Calculated properties

[hybrid DFT (HSE06)] MgO2Zn [P4/mmm], superlattice period 1 + 1: theoretical bandgap energy = 3.45 eV; vs observed: Mg0.5Zn0.5O (alloy): band gap = 4.5 eV (film)
[hybrid DFT (HSE06)] scheelite NbO4Y, under uniaxial strain of -0.75% in the [001] direction: theoretical bandgap energy = 5.44 eV; vs observed: unstrained NbO4Y (monoclinic fergusonite, C2/c): band gap = 4.56 eV (powder, 300 K, diffuse reflectance)
[hybrid DFT (HSE06)] CoNb10Rh [C2/m], +1.5% (100) biaxial strain: theoretical bandgap energy = 0.00 eV
[hybrid DFT (HSE06)] LaBr2I [Cmcm] (remark: doubtful: it relaxed to a cell whose proportions differ from the given one's by over 8%): theoretical bandgap energy = 3.55 eV
[r2SCAN+rVV10] Al2Ge2Y [P-3m1]: theoretical bandgap energy = 0.00 eV
[hybrid DFT (HSE06)] AsGa2In2Sb3 [Pmm2], (100) plane strained biaxially by +2%, remaining dimensions unchanged: theoretical bandgap energy = 0.00 eV
[HISS+SOC] AgCdInS3 [Cm]: theoretical bandgap energy = 1.80 eV
[DFT (PBEsol)] AgCuTe4Tl2 [I-4]: theoretical bandgap energy = 0.00 eV
[hybrid DFT (HSE06)] HfO8TiZr2 [Imm2]: theoretical bandgap energy = 4.16 eV
[hybrid DFT (HSE06)] Ti5In [P2/m]: theoretical bandgap energy = 0.00 eV
[hybrid DFT (HSE06)] sphalerite SeZn, under uniaxial strain of -1.5% in the [111] direction: theoretical bandgap energy = 2.39 eV; vs observed: unstrained SeZn (F-43m): band gap = 2.67 eV (300 K, direct)
[DFT (r2SCAN)] Mo6Nb4TiZr [C2/m]: theoretical bandgap energy = 0.00 eV
[CAM-B3LYP] Mg5SSe4 [I4/mmm] (remark: doubtful: the k-mesh, or the interpolation on it, may be too coarse): theoretical bandgap energy = 6.20 eV
[DFT (PBEsol)] As3Cu4PZn4 [I4mm]: theoretical bandgap energy = 0.00 eV
[hybrid DFT (HSE06)] Cu3Ru3W2 [Amm2]: theoretical bandgap energy = 0.00 eV
[hybrid DFT (HSE06)] Mg2PbSiP4 [I-4]: theoretical bandgap energy = 1.63 eV
[PBEsol+DMFT] CdFeSn [P4/nmm]: theoretical bandgap energy = 0.00 eV
[hybrid DFT (HSE06)] Br2CaCl4SbTl [C2]: theoretical bandgap energy = 3.67 eV
[MGGAC] Ag4GeS6Si [Cm]: theoretical bandgap energy = 0.86 eV
[HSE12s] LaNaO6Sn2 [R3] (remark: doubtful): theoretical bandgap energy = 4.44 eV
[WC] Ta6IrPd [I4/mmm]: theoretical bandgap energy = 0.00 eV
[hybrid DFT (HSE06)] S3SbSc [R3c]: theoretical bandgap energy = 2.33 eV
[DD-r2SCANH] Ag2MgS4Sn [P-42m]: theoretical bandgap energy = 1.74 eV
[PBE0] AuCl2Li [I-42d], at the lattice parameters of LiAgCl2: theoretical bandgap energy = 3.24 eV